RhNbO4 [I41md] by r2SCAN → ρ 6.41 g cm⁻³, ΔE vs. competing phases 12 meV atom⁻¹, cohesive energy Ec 5.92 eV per atom
CuAlSnS4 [No. 91], elements: metals by r2SCAN → minimum site-exchange energy of two unlike atoms 0.16 eV
Ba6BiP3 [No. 11] by HSE06 → magnetic moment per atom 0.00 μB/atom
FeSi-type RuGe, start: HSE06 by GW (G0W0@HSE06) → calculated energy gap 0.45 eV [measured: band gap = 0.15 eV (B20 cubic, ceramic, electrical resistivity)]
SrAu2Ge2 [No. 139], (112)-oriented surface by RPA, on RPBE's structures (remark: relaxed again to a volume 9% larger than its try's) → CO adsorption energy E_ads calculated within the random-phase approximation (RPA) -0.31 eV
Ca3N2 [R-3c] by HSE06 → volume 18.1 Å3/atom
SrCaLaBiO6 [Pc] by HSE06 → calculated energy gap 3.91 eV
Mn3GaAl2 [No. 65] by r²SCAN, from the Fermi surface → direction-averaged plasma frequency 3.78 eV
Hf36GaSn18P17 [No. 164] by r2SCAN → formation energy -0.86 eV per atom
Bi2MgMnO6 [No. 14] by r²SCAN+U → calculated energy gap 1.59 eV
Hf3IrCu2 [No. 164] by r2SCAN → ρ 14.01 g cm⁻³, ΔE vs. competing phases 27 meV atom⁻¹, cohesive energy Ec 6.18 eV per atom, density of states at the Fermi level 0.71 per eV per atom
Cu3Mo2O9 [P-1], neutral O vacancy by r2SCAN → vacancy-induced change in total magnetic moment 0.00 μB
orthorhombic perovskite BiInO3 [No. 33], (001)-oriented surface by r2SCAN (remark: may be polar) → specific surface energy 0.89 J m⁻²
InMo3Se3 [No. 176] by r²SCAN+rVV10 → magnetic moment per atom 0.00 μB/atom
WCr2 [No. 139], (213)-oriented surface, spin-restricted by r2SCAN → WF 4.26 eV
Ti5VC3 [No. 12] by r2SCAN (remark: the magnetic order is undecided) → maximum magnetic moment on an individual atom 0.20 μB, magnetic polarization J 0.00 T, Fermi-level spin polarization magnitude 0.00 %, magnetic energy difference ΔE = E_other − EFM (lowest-energy other order) -2 meV per magnetic atom